Calculated properties

A (100) slab of monoclinic NiCoGeSi [P2₁, No. 4] (4.6 Å film) was studied in r2SCAN (remark: doubtful: it includes the strain energy of another functional's geometry), where its γ_surf equals 1.22 J m-2.

A neutral vacant S site (next to 2 Hf and 1 Zr) in a sheet of ordered Hf₀.₅Zr₀.₅S₂ (36-atom cell) was studied in PBE (remark: doubtful), where its total spin moment m_s of the cell equals 0.201 Bohr magnetons and its highest spin magnetic moment among all atomic sites equals 0.040 Bohr magnetons.

triclinic Ag₈LiNaCl₁₀ [P1̄, No. 2] was studied in PBE, where its heat of formation equals -0.72 eV per atom.

A neutral As antisite on the Al site (site 2 of 5) in rhombohedral ordered AlP₀.₂As₀.₈ [R3m, No. 160] (40-atom cell) was studied in PBEsol (remark: doubtful), where its total spin moment m_s of the cell equals 0.189 Bohr magnetons and its highest spin magnetic moment among all atomic sites equals 0.018 Bohr magnetons.

Within LDA, a neutral As vacancy in ilmenite-type LiAsO3 [R-3] (40-atom cell, from the pure elements) (remark: doubtful) is found to have a defect formation enthalpy ΔH_f of 12.60 eV.

A (112̄0) slab of CuPt-ordered In₀.₅Ga₀.₅Sb (11.4 Å film) was studied in HSEsol, where its EA equals 4.00 eV.

rhombohedral AlSc₂GaO₆ [R3, No. 146] was studied in LDA (remark: doubtful: it includes the strain energy of another functional's geometry), where its ΔE_mix vs. R3 GaAl₃O₆ and R3 GaSc₃O₆ equals 13.40 meV atom⁻¹.

A neutral Se vacancy in AgSe [F-43m] (32-atom cell, Se-rich) was studied in r2SCAN, where its defect formation enthalpy ΔH_f equals 0.20 eV.

Within PBE, rhombohedral Cr₂Ti₃N₅ [R3̄m, No. 166] (remark: not the ground state) is found to have a cell length a of 2.997 angstrom and a lattice parameter c of 35.88 angstrom.

rhombohedral YLaGa₂O₆ [R32, No. 155] was studied in r2SCAN (remark: doubtful: the cell and its end members may not have kept one structure), where its ΔE_mix vs. R3̄c GaLaO₃ and R3̄c GaYO₃ equals 12.51 meV atom⁻¹.

Bi on the Se site (next to 2 Hf and 1 Ta) in a sheet of TaHfSe₄ (12.5% Bi) was studied in LDA, where its DOS within ~0.4 eV of E_F equals 0.414 states/eV per atom.

Within TPSS, the (11-20) surface of Sn2GeSeTe2 [P3m1] (8.5 Å film) is found to have an IP of 4.75 eV.

As measured, IrSi (Pnma) has a work function of 5.08 eV (photoemission in UHV). Within LDA, a (001) slab of MnP-type IrSi [Pnma, No. 62] (6.3 Å film) is found to have a work function Φ of 5.04 eV.

Within PBE0@PBE, a (110) film of BaTe (about 10 Å thick) is found to have an IP of 4.90 eV.

Within LDA, TiN is found to have a DOS within ~0.2 eV of E_F of 0.424 states/eV per atom and an avg. Fermi velocity v_F of 7.006 10⁵ m/s.

Within PET-OMAD-S (machine-learned potential), Ba on the Sr site in tetragonal RuTiSr₂O₆ [P4/mmm, No. 123] (1 in 8) is found to have a substitution energy of 0.26 eV.

Within PBE, a (100) slab of orthorhombic NiPtGeSi [Pmn2₁, No. 31] (5.3 Å film) is found to have a DOS within ~0.2 eV of E_F of 0.549 states/eV per atom.

orthorhombic TiNbPb₂O₆ [Pmm2, No. 25] was studied in PBEsol, where its calculated band-gap energy equals 0.00 eV.

A (100) slab of tetragonal SiGe₅ [I4̄m2, No. 119] (4.0 Å film, hydrogen-capped) was studied in PBE (remark: doubtful: it includes the strain energy of another functional's geometry), where its excess energy per unit surface area vs. the bulk and free H₂ molecules equals 0.309 J m-2.

As measured, Au (Fm-3m) has a volume of 16.88 Å³/atom (293 K, diffraction). bcc Au was studied in optB88-vdW, where its volume equals 18.3 A^3/atom.

Within PET-OMat-S+D3(BJ) (machine-learned potential), Bi2InSbTe6 [Cm] is found to have a volume of 32.4 A^3/atom.

Within LDA, a sheet of skippenite (Bi₂Se₂Te) (1 layer) is found to have an energy of cleavage of 0.29 J m-2.

monoclinic Ni₇Pd₂Fe₂Mn [Pm, No. 6] was studied in LDA (remark: doubtful: it includes the strain energy of another functional's geometry), where its heat of formation equals 0.03 eV per atom.

C substituting for P (next to 4 Ga) in Ga3AlP4 [P-4m2] (1 in 16) was studied in r2SCAN, where its substitution energy equals 3.03 eV.

Within HSE06@PBE, cubic SrTe₂ [Pa3̄, No. 205] is found to have a calculated smallest valence-to-conduction band gap at the same k-point of 2.492 eV.

In the lab, the (110) surface of AlSb (F-43m) shows an ionisation energy of 5.15 eV (single crystal, (110) face, photoelectric threshold). A (110) slab of AlSb (17.6 Å film) was studied in PBEsol, where its IP equals 4.87 eV.

A (110) film of ZnSe (about 10 Å thick, with S for the outermost Se) was studied in PBEsol, where its nearest-neighbor distance averaged over all atoms equals 2.343 angstrom, its out-of-plane distance between the outermost atoms equals 7.928 angstrom and its separation between a replacement atom and the closest atom in the rest of the thin film equals 2.280 angstrom.

Within rev-vdW-DF2, Sb on the Te site in trigonal WNbS₃Te [P3m1, No. 156] (under +0.8% of biaxial strain in the (0001) plane (on the ordered crystal's own axes), 1 in 4) is found to have a substitution energy of 1.09 eV.

A neutral vacant Sn site (site 1 of 3) in monoclinic ordered Sn₀.₃Si₀.₇ [Cm, No. 8] (30-atom cell) was studied in r2SCAN (remark: doubtful: the moment doesn't fit the electron count, so bands are partly filled on this k-mesh), where its total spin moment m_s of the cell equals 0.750 Bohr magnetons and its highest spin magnetic moment among all atomic sites equals 0.174 Bohr magnetons.

A neutral Ge vacancy (site 1 of 4) in SiGe [P3m1] (32-atom cell, Ge-rich) was studied in LDA (remark: doubtful: it includes the strain energy of another functional's geometry), where its defect formation enthalpy ΔH_f equals 2.83 eV.

Within r2SCAN, a neutral O interstitial in AlNbO4 [Pbcn] (48-atom cell) is found to have a maximum host-atom displacement Δr_max of 0.563 angstrom.

Within PBEsol, a neutral Cu antisite on the Sb site in orthorhombic CuMg₆Sb [Amm2, No. 38] (32-atom cell) is found to have a DOS within ~0.4 eV of E_F of 0.370 states/eV per atom.